First-principles data

[DFT (LDA)] BiOCl (space group P4/nmm): cell volume per atom = 17.7 Å3/atom [expt.: volume 18.52 Å³/atom (diffraction)]
[DFT (r2SCAN)] HfZrSnSiO₈ (space group Pmm2), superlattice period 2 + 2: cell volume per atom = 12.0 Å3/atom
[EAM (force field)] AuCu₂ (space group P3̄m1): cell volume per atom = 13.9 Å3/atom
[MACE-MPA-0 (machine-learned potential)] gamma-MoNi₃: cell volume per atom = 12.0 Å3/atom [expt.: volume 11.90 Å³/atom (diffraction)]
[PET-OMAD-S (machine-learned potential)] SrLaGe₄ (space group P6/mmm), superlattice period 1 + 1: cell volume per atom = 24.1 Å3/atom
[PET-OMat-S (machine-learned potential)] Co₂Pt₂CuNi (space group Pmn2₁), superlattice period 2 + 2: cell volume per atom = 12.8 Å3/atom
[DFT-PBE] Ti₂FeNiSn₂ (space group P4̄m2), superlattice period 2 + 2: cell volume per atom = 17.9 Å3/atom
[DFT (r2SCAN)] Ta₂NbCN₂ (space group Amm2): cell volume per atom = 11.7 Å3/atom